Calculated properties

formula & symmetry & case & expt. & functional & remark & result \\
\hline
TaMoN2 & P-6, No. 174 & - & - & MACE-MPA-0 (machine-learned potential) & - & volume 10.9 Å³ per atom \\
wurtzite InSb & - & uniaxial ε_[1-100] = +1.5%, ε⊥ = 0 & unstrained InSb (F-43m): highest zone-centre phonon = 184.8 cm⁻¹ & PET-OMAD-S (machine-learned potential) & without LO-TO splitting & highest zone-center phonon frequency 170 cm⁻¹ \\
AgSn3 & Pm-3m, No. 221 & - & - & DFT (PBE) & doubtful & density of states within about 0.2 eV of the Fermi level 0.386 states/eV per atom \\
Pb3TeO6 & Cmcm, No. 63 & - & - & LAK & - & mean electron effective mass 0.60 electron masses \\
FeNiSn2 & P6/mmm & - & - & PET-OMat-S (machine-learned potential) & - & shear modulus (Hill average) 47.01 GPa; Young's modulus (Hill average) 121.5 GPa; elastic constant C11 157.2 GPa; elastic constant C12 81.20 GPa; elastic constant C13 52.17 GPa; elastic constant C33 192.0 GPa \\
ordered Sn0.25Si0.75 & R3m, No. 160 & +3% [0001] uniaxial strain & - & SCAN & - & energy relative to the unstrained cell 10.06 meV/atom; uniaxial stress, positive in tension 4.594 GPa \\
AgAlS2 & P3m1, No. 156 & -1% [1-100] uniaxial strain & - & r2SCAN meta-GGA & - & mean electron effective mass 0.23 electron masses \\
PrLaAl2Si2 & Imm2, No. 44 & - & - & PET-OMat-S (machine-learned potential) & - & shear modulus (Hill average) 53.45 GPa; Young's modulus (Hill average) 131.2 GPa; Poisson's ratio (Hill average) 0.227; longitudinal speed of sound in a polycrystal 5.621 km/s; transverse speed of sound in a polycrystal 3.341 km/s; elastic Debye temperature 389.9 K \\